Simulation summary

Compound  Space group  Case  Functional  Remark  Result  experimental value
Pd$_{2}$Cl$_{5}$F$_{3}$  Cm, no. 8  -  evGW@r2SCAN  -  calculated E$_{g}$ 2.1 eV  -
rhombohedral lanthanum aluminium oxide  -  (0001) biaxial strain, ε = -1.5%  GGA-PBEsol  -  average volume per atom 11 Å^3/atom  unstrained LaAlO3 (R-3c): volume = 10.85 Å³/atom (diffraction)
K$_{3}$WO$_{3}$F$_{3}$  R3, no. 146  -  r2SCAN+D3(BJ)  without LO-TO splitting  top zone-centre optical mode 927 cm⁻¹  -
BaPbI  R$\bar{3}$m, no. 166  +3% uniaxial deformation along [11$\bar{2}$0], cell otherwise fixed  r2SCAN+D3(BJ)  -  lowest optical phonon frequency at Γ (imaginary shown as negative) 33.78 cm⁻¹  -